DFT results

formula; space group; system; functional; remark; computed band gap [eV]; expt.
AlAu2GaSr; I-4m2; on the lattice of SrPt2GaAl; r2SCAN+rVV10; -; 0.00; -
AlB5N4P2; R3; -; SCAN; -; 2.70; -
HS2V; R3m; +1% uniaxial strain along [1-100]; GW (G0W0 from HSE06); -; 1.93; -
Al; R-3m; -; TPSS; -; 0.00; Al (phase not stated): band gap 0 eV (a metal, no gap)
F2H2OV2; C2/c; +2.4% shear strain between [010] and [001]; DFT (PBEsol); -; 0.68; -
CoPdPtRu; Pmmm; on the lattice of FeCoPtPd; PBEsol+SOC; -; 0.00; -
La2NbO8Ta; C2; -0.8% biaxial strain in the (100) plane; hybrid DFT (HSE06); -; 5.39; -
TiPtTe4; P-3m1; -; rev-vdW-DF2; -; 0.00; -
C6H2B2Cl2O4; P-1; -; DD-RSH-CAM; -; 6.48; -
MgSSe4Zn4; I-4m2; on the lattice of CdZn4SSe4; hybrid DFT (HSE06); -; 2.76; -
F2OPu2S; P-4m2; -; hybrid DFT (HSE06); doubtful; 2.58; -
S; P-1; -; HSE06+D3(BJ); -; 3.31; S (Fddd): band gap 2.5 eV
Co4Ni3Pt3; P3m1; -; DFT (PBEsol); -; 0.00; -
Al2InN4Sc; Cmmm; at 3 GPa; DFT (r2SCAN); -; 2.64; -
FeGe2MnY; I-4m2; +0.75% biaxial strain in the (001) plane; hybrid DFT (HSE06); -; 0.00; -
hcp iron; P63/mmc; +2.4% shear strain between [11-20] and [1-100]; r2SCAN+rVV10; -; 0.00; unstrained Fe (phase not stated): band gap 0 eV (a metal, no gap)
B2V3; P4/mbm; -; M06-SX; -; 0.00; band gap 0 eV (metallic, no gap)
CdV2O4; Cmcm; -; DFT (LDA); not the ground state; 0.00; -
Ag2AuNi3Pd3Sn6; R3; +2% biaxial strain in the (10-10) plane; hybrid DFT (HSE06); -; 0.00; -
CdO6Sc2Sn; R3; +1% uniaxial strain along [0001]; GLLB-SC; -; 4.92; -
Br5Cs2IMo; I4mm; on the lattice of Rb2MoBr5I; DFT (r2SCAN); -; 0.00; -
NiAgCuAl; Pmmm; -; LAK; -; 0.00; -
Cd8GaSi; P1; on the lattice of In8GaSi; WC; -; 0.00; -
MnNi5Cu6; Immm; at 6 GPa; r2SCAN+rVV10; -; 0.00; -
Mg5OPb2Sr; Cm; -; DFT (r2SCAN); -; 0.00; -
LiNaTe2Zn; P3m1; +1.5% biaxial strain in the (0001) plane; ωB97X; -; 5.74; -
C6H6O7; P212121; -; HSE06+D3(BJ); -; 6.29; -
CoAl5; P-62m; -; optB88-vdW; -; 0.00; -
Al2AsIn8PSb8; C222; -; DFT (PBEsol); -; 0.00; -
C14H4Te12; P21; -; HSE06+D3; -; 1.31; -
cubic lanthanum aluminate; -; -; r2SCAN+D3(BJ); -; 4.03; LaAlO3 (R-3c): band gap 5.6 eV (single crystal, optical measurement)
H2SSe3V2; Pm; -; DFT (LDA); -; 0.94; -